Sc₂CuAgO₄ (space group #12)
functional: r²SCAN
volume: 13.3 Å3/atom

Lu₃FeO₆ (space group #36), in the La₃FeO₆ lattice
functional: GGA-PBEsol
largest single-site spin moment (m_max): 3.825 Bohr magnetons
median optical excitation energy: 7.057 eV

LuIrAl (space group #189), under biaxial strain of -3.6% in the (0001) plane
functional: HSE
wavenumber of the lowest-lying optical phonon at the Brillouin zone centre (negative if imaginary): 54.70 cm⁻¹

Nb₅C₄N (space group #166)
functional: MACE-MPA-0 (machine-learned potential)
wavenumber of the lowest-lying optical phonon at the Brillouin zone centre (negative if imaginary): 63.82 cm⁻¹

PdBr2 (space group Pa-3)
functional: PBEsol+DMFT
largest local d moment surviving at long times in the paramagnet: 0.153 Bohr magnetons
highest instantaneous on-site magnetic moment of the d electrons: 0.962 Bohr magnetons
quasiparticle mass enhancement factor m*/m_b: 1.217

HfTi₃O₈ (space group #8), under biaxial strain of +2% in the (001) plane
functional: r²SCAN
distance from O to its farthest first-shell neighbor: 2.131 Å
strain perpendicular to the (001) plane: -1.778 %

Cu2Pb3Se3Te2 (space group R-3m)
functional: PET-OMat-S (machine-learned potential)
wavenumber of the lowest-lying optical phonon at the Brillouin zone centre (negative if imaginary): -73.55 cm⁻¹

PbSnZnSe₃ (space group #107)
functional: PBEsol+SOC
N(E) within ~0.2 eV of E_F: 0.156 states/eV per atom

Ba₂PtO₂F₂ (space group #139)
functional: HSE
remark: doubtful
computed band gap: 0.56 eV

WPtNi4Si6 (space group P4mm)
functional: SevenNet-l3i5 (machine-learned potential)
enthalpy of formation: -0.39 eV/atom

MnAl₆Si₂ (space group #189)
functional: r²SCAN
compression modulus: 104 GPa

Hg₅STe₄ (space group #44), under biaxial strain of +2% in the (010) plane
functional: PET-OMAD-S (machine-learned potential)
ΔE vs. the undeformed cell: 5.238 meV atom⁻¹
mean biaxial stress (tension positive): 1.268 GPa

GdPd₂Si₂ (space group #139), -4.5% [001] uniaxial strain
functional: optPBE-vdW
N(E) within ~0.2 eV of E_F: 0.507 states/eV per atom
near-E_F spin polarization: -17.76 %
largest single-site spin moment (m_max): 6.771 Bohr magnetons
ΔE vs. the undeformed cell: 11.56 meV atom⁻¹
longitudinal stress in uniaxial tension (+) or compression (−): -4.868 GPa

K₄Na₂SbBi (space group #187)
functional: HSE
computed band gap: 0.59 eV

Ba₃Hg₄Ge₂ (space group #12)
functional: PET-MAD-S 1.6 (machine-learned potential)
remark: without LO-TO splitting
maximum zone-center phonon frequency (no LO-TO splitting): 149 cm⁻¹

Pb₃Be₂S₅ (space group #160)
functional: rev-vdW-DF2
computed band gap: 0.26 eV

Mg₂HgZnS₄ (space group #160), R3m ordering, 30% unlike pairs
functional: r²SCAN
volume: 22.6 Å3/atom

Pb₂ZnSnSe₂S₂ (space group #6)
functional: GGA-PBEsol
enthalpy of formation: -0.46 eV/atom

LuFe₂O₄ (space group #166)
functional: r²SCAN
volume: 12.2 Å3/atom
measured: volume 12.34 Å³/atom (diffraction)

GaAlAs₂ (space group #26)
functional: HSE12s
computed band gap: 1.80 eV

Ag2CdSiS2Se2 (space group C2), +0.8% biaxial strain in the (001) plane
functional: HSE
lattice parameter a: 13.23 Å
lattice parameter b: 5.728 Å
lattice constant c: 5.644 Å
volumetric mass density: 4.960 g/cc
average distance from each atom to its closest neighbor: 2.338 Å
minimum first-shell coordination distance d_min of Cd: 2.593 Å

Nb3Co2NiSi3 (space group P3m1), +1% uniaxial strain along [0001]
functional: SevenNet-l3i5 (machine-learned potential)
volume: 15.3 Å3/atom

β-O (space group R-3m), -2% biaxial strain in the (0001) plane
functional: SevenNet-0+D3(BJ) (machine-learned potential)
remark: doubtful: it relaxed to a cell whose proportions differ from the given one's by over 8%
ΔE vs. the undeformed cell: 1.350 meV atom⁻¹
mean biaxial stress (tension positive): -0.564 GPa

C4H12F4O2Se2Sn2 (space group P-1), +2.4% uniaxial strain along [100], other dimensions held
functional: PBEsol+D3(BJ)
remark: doubtful: the cell may not be fully relaxed
conduction-band effective mass: 1.44 m0

Pt₄Ag₃Sn (space group #139)
functional: GGA-PBEsol
volume: 16.1 Å3/atom

LiTmNiSn (space group #216)
functional: PET-OMat-S (machine-learned potential)
compression modulus: 85 GPa

SrIn (space group #166), initially CuPt-type
functional: r2SCAN+D3(BJ)-ATM
enthalpy of formation: -0.29 eV/atom

MnCo₄Ni (space group #10), in the MnCo₄Pd lattice
functional: GGA-PBEsol
magnetization M: 1.74 Bohr magnetons per atom

Pt₃Ni₅ (space group #160), without spin polarization
functional: LDA
remark: doubtful: it includes the strain energy of another functional's geometry
E − E(FM start): 16.88 meV per Ni atom

V₅CoSi₂ (space group #115)
functional: LDA
remark: doubtful: it includes the strain energy of another functional's geometry
enthalpy of formation: -0.53 eV/atom

BaNbO3 (space group Pm-3m), at 12 GPa
functional: r²SCAN
volume: 13.0 Å3/atom
measured: BaNbO3 (Pm-3m) at ambient pressure: volume 13.18 Å³/atom (diffraction)

C12H14N4O2 (space group P21/c), at 4.5 GPa
functional: rVV10
remark: doubtful
hole effective mass m_h* harmonically averaged over directions: 6.199 m0